CaIn2Sb in P4/mmm
functional: r²SCAN
remark: doubtful: the k-mesh, or the interpolation on it, may be too coarse
lattice constant a: 4.538 Å
cell length c: 5.271 Å
average nearest-neighbor distance: 3.209 Å
shortest center-to-vertex distance in the In coordination polyhedron: 3.209 Å
largest In–ligand distance in the first coordination shell: 3.478 Å

orthorhombic CsPbBr3 in Pnma, +2% uniaxial strain along [001]
functional: r²SCAN
lattice constant a: 9.774 Å
lattice parameter b: 4.595 Å
cell length c: 17.28 Å
density ρ: 4.962 g/cm³
average nearest-neighbor distance: 3.118 Å
shortest center-to-vertex distance in the Pb coordination polyhedron: 2.873 Å
measured: CsPbBr3 (orthorhombic perovskite, Pnma): a = 8.206, b = 8.258, c = 11.757 Å (300 K, Pbnm setting, powder XRD, on the paper's own axes); unstrained CsPbBr3 (orthorhombic, Pnma): density 4.87 g/cm³ (300 K)

cubic Ba₃WO₆ (tribarium tungstate) in Fm3̄m
functional: r²SCAN
lattice constant a: 8.860 Å
density ρ: 6.608 g/cm³
average nearest-neighbor distance: 2.228 Å

tetragonal Fe₃B₂ in P4/mbm, at 1.5 GPa
functional: GGA-PBEsol
lattice constant a: 5.426 Å
density ρ: 7.545 g/cm³
average nearest-neighbor distance: 2.027 Å
shortest center-to-vertex distance in the Fe coordination polyhedron: 2.135 Å
largest Fe–ligand distance in the first coordination shell: 2.160 Å
volume strain ε_V: -0.569 %